DFT results

LDA gives a sheet of BiAs3S6 (P21/m) (2 layers) a computed electronic band gap of 0.63 eV.
MS1 gives Ti4Mo (100) (I4/m) (d_slab = 10.7 Å) a computed electronic band gap of 0.00 eV.
HSE06 predicts that Zr3Ti2Ag (110) (P4/mmm) (d_slab = 10.8 Å) has a computed electronic band gap of 0.00 eV.
HSE03 gives Be2Ru (P6_3/mmc) a computed electronic band gap of 0.00 eV. Experimentally, Be2Ru (phase not stated) has a band gap of 0 eV (a metal, no gap).
HSE06 predicts that FeCoGaSi (F-43m) has a computed electronic band gap of 0.00 eV.
AM05 predicts that ZrAuGa (11-20) (P6_3mc) (d_slab = 6.5 Å) has a computed electronic band gap of 0.00 eV.
r2SCAN+SOC gives KRh2As2 (100) (I4/mmm) (d_slab = 7.9 Å) a computed electronic band gap of 0.00 eV.
HSE06 gives AgCd2GaS4 (100) (I-42m) (d_slab = 8.6 Å) a computed electronic band gap of 2.29 eV. When bulk AgCd2GaS4 (Pmn21) is measured, the band gap is 2.28 eV (single crystal, 297 K, optical absorption edge).
SCAN gives HfO (P-62m) a computed electronic band gap of 0.00 eV.
HSE06 predicts that LuZnSn2 (P4/nmm) has a computed electronic band gap of 0.00 eV.
r2SCAN gives MgSc2Co (110) (P4/mmm) (d_slab = 4.4 Å) a computed electronic band gap of 0.00 eV.
HSE06 gives the (110) surface of Ba8CuGa2 (C2/m) (10.8 Å film) a computed electronic band gap of 0.00 eV.
r2SCAN+D4 predicts that the (11-20) surface of SrZnBiH (P3m1) (6.7 Å film) has a computed electronic band gap of 1.53 eV.
HSE06 gives the (10-10) surface of Pd6InBi2 (P-62m) (19.5 Å film) a computed electronic band gap of 0.00 eV.
PBEsol gives the (110) surface of Sc2HfGa (P4/mmm) (4.5 Å film) a computed electronic band gap of 0.00 eV.
HISS predicts that the (001) surface of YWN2 (Pnma) (15.6 Å film) has a computed electronic band gap of 0.00 eV.
HSEsol gives PbCdOCl2 (P2_1/c) a computed electronic band gap of 4.35 eV.
HSE06 gives Mn2ZnC (P6_3/mmc) a computed electronic band gap of 0.00 eV.
PBEsol predicts that In3Al2AsSb4 (C2) has a computed electronic band gap of 0.29 eV.
HSEsol predicts that a slab model of the (010) surface of Cu2SiS3 (around 11 Å in thickness, indices relative to the ordered structure's axes) has a computed electronic band gap of 1.20 eV.
HSE12 gives CrSbS3 (Pnma) a computed electronic band gap of 2.04 eV. Experiment gives it a band gap of 0.9 eV (resistivity against temperature).
HSE06 gives Hf2MoRu (110) (P4/mmm) (d_slab = 4.6 Å) a computed electronic band gap of 0.00 eV.
HSE12s predicts that TaW2Mo8 (C2/m) has a computed electronic band gap of 0.00 eV.
HSE06 gives the (010) surface of Ni2CuAl4 (Amm2) (5.5 Å film) a computed electronic band gap of 0.00 eV.
rVV10 gives a sheet of FeC6Sn2N6 (P-3) (1 layer) a computed electronic band gap of 3.43 eV.
HSE06 gives In3Ga2Te5 (110) (I4/mmm) (d_slab = 9.1 Å) a computed electronic band gap of 0.00 eV.
LAK predicts that Al2BNAs2 (Cm) has a computed electronic band gap of 0.53 eV.
HSE06 gives KLaS2 (11-20) (R-3m) (d_slab = 10.6 Å) a computed electronic band gap of 3.08 eV. In experiments on KLaS2 (R-3m), the band gap is 3.82 eV (doped, band edge in photoluminescence excitation).
HSE06 gives the (101) surface of Ti5GaSb2 (I4/mcm) (9.2 Å film) a computed electronic band gap of 0.00 eV.
PBEsol+DMFT predicts that the (100) surface of LaNi2SnP (P4/nmm) (4.3 Å film) has a computed electronic band gap of 0.00 eV.
HSE06+D3(BJ) predicts that Tl3Al3Se4Te2 (Cm) has a computed electronic band gap of 0.51 eV.
SCAN+rVV10 gives Y2GaAu (Amm2) a computed electronic band gap of 0.00 eV.